First-principles data

## Ti4Co7Ge6 (Im-3m), Co-site Au (Au_Co) (4-fold site), with 7.14% gold
LDA results
total spin magnetic moment of the cell: 0.002 μ_B
highest spin magnetic moment among all atomic sites: 0.004 μ_B

## HfTi3Si8 (Amm2)
PBE results
N(E) within ~0.4 eV of EF: 0.288 states/eV per atom

## W2Mo2S7Se (P3m1)
HSE06@PBE results
calculated widest DOS gap near the Fermi level EF: 1.298 eV
calculated occupied-unoccupied gap: 1.298 eV

## SrCl2 (strontium dichloride) (Pnnm), (1 0 0)-oriented surface, 13.2 Å thin film
r2SCAN results
γ_surf: 0.29 J/m^2

## (1 1 0) HfSnS4 surface (Imma), 7.8 Å thin film
HSE06@PBE results
CBM depth below vacuum: 5.12 eV

## Cd2HgS3 (I-4m2), neutral Hg interstitial, under +1% of biaxial strain in the (001) plane, 30-atom cell
PBEsol results
largest displacement of a host atom: 1.173 angstrom

## Al4PAs2Sb (Cm)
r2SCAN results
remark: doubtful: it includes the strain energy of another functional's geometry
ΔHf: -0.52 eV/atom

## (10-10) wurtzite aluminum monophosphide surface, 10.0 Å thin film
LDA results
γ_surf: 0.96 J/m^2

## GeFe2O4 (I41/amd), Ge-site Sb (Sb_Ge), substituted fraction x = 1/4
MS2 results
remark: doubtful: it includes the strain energy of another functional's geometry
substitution energy E_sub: 2.06 eV

## AlB3N4 (P-43m)
MACE-MPA-0 (machine-learned potential) results
highest Gamma-point phonon wavenumber of the calculated cell: 977.3 cm-1
mixing enthalpy with respect to F-43m BN and F-43m AlN: 297.0 meV atom⁻¹

## CsZnBr3 (P63/mmc)
PBEsol results
B0: 15 GPa

## SnGeSSe3 (P3m1), Se-site P (P_Se) (site 3 of 3), substituted fraction x = 1/12
r2SCAN+rVV10 results
total spin magnetic moment of the cell: 1 μ_B
highest spin magnetic moment among all atomic sites: 0.287 μ_B

## TiSi (titanium monosilicide), (100) film, around 10 angstroms thick, outermost silicon swapped out for carbon
PW91 results
calculated energy band gap: 0.00 eV

## (10-10) δ-Ni2Al3 surface, 10.5 Å thin film
vdW-DF-C09 results
N(E) within ~0.2 eV of EF: 0.420 states/eV per atom

## La2Ti2O7 (Cmc21), Ce substituting for La (7-fold site), 1 in 8
PBE results
a: 3.907 angstrom
lattice parameter b: 25.87 angstrom
c lattice constant: 5.609 angstrom
mean dopant-site bond length (CN = 7): 2.456 angstrom
relative change in mean atomic volume: -0.964 %

## PdPb4 (Ccce)
PET-MAD-S 1.6 (machine-learned potential) results
volume per atom: 28.0 Å^3/atom

## HfTe2 (hafnium(IV) telluride) (P-3m1), sheet, 5-layer
r2SCAN results
vacuum work function: 4.83 eV

## Ru (elemental ruthenium), (0001)-oriented surface, 4.3 Å thin film
WC results
calculated energy band gap: 0.00 eV
experiment: bulk Ru (P63/mmc): band gap 0 eV (a metal, no gap)

## Ti3SnSi4S16 (I-4m2)
PET-MAD-S 1.6+D3(BJ) (machine-learned potential) results
volume per atom: 22.5 Å^3/atom

## ScInAl2N4 (P3m1), (11-20) surface, 6.6 Å film
B3LYP results
calculated lowest direct bandgap: 2.924 eV

## (11-20) K4ZnP2 surface (R-3m), 8.5 Å thin film
MACE-MPA-0 (machine-learned potential) results
γ_surf: 0.31 J/m^2

## BaPbSSe (R3m), neutral Se-site vacancy (V_Se), 28-atom supercell, referenced to the pure elements
SevenNet-0 (machine-learned potential) results
E_form: 1.85 eV

## Zn2Al3, (010) film, parent-cubic {110} orientation, with a thickness of about 14 Å
PBEsol results
vacuum work function: 4.05 eV

## (11-20) alpha-sodium cobalt oxide surface, 5.8 Å thin film
MACE-MPA-0 (machine-learned potential) results
γ_surf: 0.92 J/m^2

## GeBiSbTe4 (R3m), sheet, number of layers: 1
PBEsol results
CBM depth below vacuum: 4.26 eV

## dhcp cobalt metal
rVV10 results
calculated energy band gap: 0.00 eV
experiment: Co (A1, Fm-3m): band gap 0 eV (metallic, no gap)

## (0 1 0) Ni2SiGe surface (Pmc21), 11.5 Å thin film
r2SCAN results
N(E) within ~0.2 eV of EF: 0.476 states/eV per atom

## HfZr2TiO8 (I-4), neutral Zr vacancy (4-fold site), 24-atom cell
rev-vdW-DF2 results
calculated widest DOS gap near the Fermi level EF: 3.175 eV
calculated occupied-unoccupied gap: 0.000 eV

## In3P2As (P-3m1), In-site Cd (Cd_In) (next to 3 As and 3 P), with 8.33% cadmium
r2SCAN results
a: 3.920 angstrom
c lattice constant: 9.672 angstrom
mean dopant-site bond length (CN = 6): 2.797 angstrom
relative change in mean atomic volume: -0.209 %

## Ta4Se5S3, sheet
r2SCAN results
N(E) within ~0.4 eV of EF: 0.541 states/eV per atom

## Ti2AlN (P63/mmc), (11-20) surface, 6.0 Å film
LDA results
vacuum work function: 3.38 eV

## RuB2 (ruthenium diboride) (Pmmn), B-site N (N_B), substituted fraction x = 1/16
PET-OMAD-S (machine-learned potential) results
substitution energy E_sub: 1.58 eV